Compound & Symmetry & measured & Functional & V/N [Å3/atom] \\
\hline
tetragonal Co3Fe5Ta8V8 & P422 & - & PBEsol & 13.8 \\
orthorhombic CGeSi2 & Fmm2 & - & r2SCAN & 16.4 \\
orthorhombic Cu3HfZr & Cmcm & - & PET-MAD-S 1.6 (machine-learned potential) & 15.9 \\
monoclinic ordered Ta1.5Nb0.5NiSi2 & Cm & - & PBEsol & 13.9 \\
WO3 & P21/m & WO3 (P21/c): volume = 13.24 Å³/atom (diffraction) & r²SCAN+rVV10 & 12.2 \\
CoNi & P-6m2 & - & PBEsol & 10.4 \\
monoclinic Nb8V & C2/m & - & PBEsol & 17.0 \\
orthorhombic Ca3CdO2S2 & Pmm2 & - & r2SCAN & 18.7 \\
monoclinic AgAl2Cu9Ni3 & Cm & - & EAM (force field) & 12.8 \\
tetragonal Ca4FeO5 & I4/m & - & PET-OMat-S (machine-learned potential) & 13.4 \\
monoclinic Ga2N2OSZn2 & Pm & - & r2SCAN & 13.4 \\
cubic AgBaSi & P213 & - & PBEsol & 26.5 \\
Au9Cu & P2/m & - & PBEsol & 16.5 \\
tetragonal ordered Mg0.5Cd0.5Te & P4/mmm & - & SCAN & 27.1 \\
hexagonal Mo2N4NbTi & P-6m2 & - & MACE-MPA-0 (machine-learned potential) & 10.2 \\
half-Heusler AsHfRh & - & - & GAM & 18.7 \\
monoclinic HfLu2N4Sc2 & Cm & - & PET-OMat-S (machine-learned potential) & 13.8 \\
Ba3Sr3BiSb2Cl3 & Cm & - & HISS & 38.2 \\
tetragonal Al4NiZn & I41/amd & - & r2SCAN & 16.0 \\
HfPt2Se3Te3 & Cm & - & r²SCAN+D3(BJ) & 25.4 \\
CsSrSbBr6 & P312 & - & PBEsol & 43.0 \\
monoclinic ordered PtS0.75Se1.25 & Cm & - & r²SCAN+D3(BJ)-ATM & 20.6 \\
orthorhombic Mg2O3Sr & Immm & - & MACE-MPA-0 (machine-learned potential) & 12.6 \\
Al2PAs & R-3m & - & r²SCAN+D4 & 16.9 \\